Computed values

Calculations on MnRh₃(100) surface [Pm3̄m] with r2SCAN yield a surface energy of 2.42 J/m2.

Calculations on G-phase Zr₆Co₇Al₁₆ with PBEsol yield a density of 5.44 g/cm³, an energy above competing phases of -5 meV/atom and a states at Fermi level of 0.94 per eV per atom.

With r2SCAN+DMFT at 600 K with a fixed double counting, we obtain for D023 MnPd₃ a magnetic ions' share of the states at the poorer edge of the gap by DMFT, taken as 0 if there is no gap or a wide band sets it of 0.00 % and a mean lasting moment of the Mn atoms by DMFT of 4.13 μB.

With r2SCAN, we obtain for Li₂MgGeO₄ (lithium magnesium germanate) [Pmn2₁] a formation energy of -2.36 eV/atom.

Calculations on bridgmanite (magnesium metasilicate) [Pnma] with r2SCAN+U yield a shear modulus of 177 GPa and a Young's modulus of 432 GPa. Measurements on MgSiO3 (Pnma) find a shear modulus of 184.2 GPa (perovskite, 298 K, Voigt-Reuss-Hill average). Measurements on MgSiO3 (phase not stated) find a Young's modulus of 90 GPa (ceramic).

Calculations on Na₂CrF₄(111̄) surface [P2₁/c] with r2SCAN yield a surface energy of 0.30 J/m2.

With r2SCAN, we obtain for NaBaAs [P6̄2m] a formation energy of -1.07 eV/atom.

With r2SCAN, we obtain for Co₂Ge (dicobalt germanide) [P3̄m1] a formation energy of 0.01 eV/atom.

With r2SCAN, we obtain for SrAgSF [P4/nmm] a shear modulus of 32 GPa and a Young's modulus of 82 GPa.

With r2SCAN+rVV10, we obtain for RbK₂Au₃P₂(0001) surface [R3̄m] an ionization potential of 2.31 eV.

Calculations on fluorite-type platinum dialuminide with r2SCAN yield a magnetic moment of 0.00 μB/atom.

Calculations on CuMnO2 [C2/m] (gap: own, wavelength: 589, thickness: 500) with r2SCAN+U+rVV10 with independent particles and r2SCAN+U+rVV10's gap, at long wavelengths yield a long-wave refractive index by independent particles of 2.64 and a long-wave birefringence by independent particles of 0.504.

With r2SCAN, we obtain for ScNi₄Si(131) surface [Cmmm] (no spin) a work function of 4.44 eV.

Calculations on V₆NiGa(201) surface [Pm3̄] with r2SCAN yield a surface energy of 2.59 J/m2.

With r2SCAN, we obtain for Gd₂Co₂Cu [Immm] a calculated band gap of 0.00 eV.

With r2SCAN, we obtain for La₂Ru(011) surface [Pnma] a work function of 2.46 eV.

With r2SCAN, we obtain for Al₂Si₂O₇ [C2/c] a volume of 10.5 Å³/atom.

Calculations on Ir2Pt4Si5 [P21/m] with r2SCAN yield a magnetic moment of 0.00 μB/atom.

With r2SCAN, we obtain for ZrTiN [Pmmn] a density of 5.86 g/cm³, an energy above competing phases of 73 meV/atom, a cohesive energy of 6.40 eV/atom and a states at Fermi level of 0.61 per eV per atom.

Calculations on Na2Te2O7 [Imma] with r2SCAN0 yield a volume of 12.1 Å³/atom.

Calculations on TlCu2NbS4 [Ama2] with r2SCANh yield a magnetic moment of 0.00 μB/atom.

Calculations on Cu₂TeS(111) surface [P4̄m2] with r2SCAN yield a work function of 5.34 eV.

Calculations on CaCd₂Al [Cmcm] with r2SCAN yield a shear modulus of 34 GPa and a Young's modulus of 85 GPa.

Calculations on Rh₅Ga₂As [Pbam] with r2SCAN yield a volume of 13.9 Å³/atom.

With r2SCAN+rVV10, we obtain for Cu(IO₃)₂ (copper iodate) [P2₁/m] (remark: the magnetic order is undecided) a magnetic moment of 0.11 μB/atom.

Calculations on LiCaI₃ [P2₁/m] with HSE06 yield a calculated band gap of 4.77 eV.

With HSE06, we obtain for CaY2Se2S2 [P2/m] a calculated least direct gap of 2.39 eV.

Calculations on Cu₂InAlSeS₃ [P1] with r2SCAN yield a formation energy of -0.76 eV/atom.

Calculations on Mg₃ZnO₄ [Pm3̄m] with r2SCAN yield a volume of 9.4 Å³/atom.

With r2SCAN, we obtain for ScFe₃B₂ [P6/mmm] a magnetisation μ0M in r2SCAN of 0.84 T.

With r2SCAN, we obtain for β-cuprous iodide [P6₃mc] a volume of 27.3 Å³/atom. Experiment gives it a volume of 28.51 Å³/atom (diffraction).

With G0W0 from r2SCAN, we obtain for B1 table salt a calculated least direct gap by G0W0 with spin-orbit coupling of 8.62 eV and a calculated excess of the least direct gap over the band gap by G0W0 with spin-orbit coupling of 0.00 eV.